DFT results

Ag (space group R-3m, No. 166) / PET-OMAD-S (machine-learned potential) / mean atomic volume: 16.6 A^3/atom [observed: Ag (Fm-3m): volume 17.06 Å³/atom (diffraction)]
SnCuCo (space group P63/mmc, No. 194) / PBEsol / DOS within ~0.2 eV of E_F: 0.691 states/eV per atom
MnCdTe2 (space group P-3m1, No. 164), (11-20) slab, 6.2 Å film / PBEsol / γ_surf: 0.44 J/m^2
hexagonal WSi2 (space group P6422, No. 181), (0001) slab, 11.1 Å film / PBE / work function Φ: 4.32 eV [observed: WSi2 (I4/mmm): work function 4.62 eV]